Calculated properties

crystal  symmetry  system  theory  volume [Å³ per atom]  measured
MoMnFeZn  F-43m  -1.5% biaxial strain in the (001) plane  CHGNet 0.3.0 (machine-learned potential)  12.9  -
Pd2AuCuSn4  P312  -  r2SCAN+SOC  20.3  -
C7H5NTe5  P-1  -  rVV10  17.3  -
MgLa2PbO6  R-3  -  DFT (r2SCAN)  13.6  -
Sc2GeO4  Fd-3m  -  hybrid DFT (HSE06)  13.2  -
CaAuZn2Ge  I4mm  -  PET-OMat-S (machine-learned potential)  19.9  -
ZrW2MoC4  C2/m  -  MACE-MPA-0 (machine-learned potential)  11.1  -
ZrTiSe6  P-1  -  rVV10  23.6  -
MoCr5AlGa  Pmm2  +1.2% biaxial strain in the (001) plane  DFT (PBEsol)  12.5  -
MnCr2SnO6  R3  -  SevenNet-0 (machine-learned potential)  11.3  -
HfTa3V4  P4/mmm  -  SG4  15.9  -
SrCuSeF  P4/nmm  -  DFT (r2SCAN)  18.2  volume = 18.25 Å³/atom (diffraction)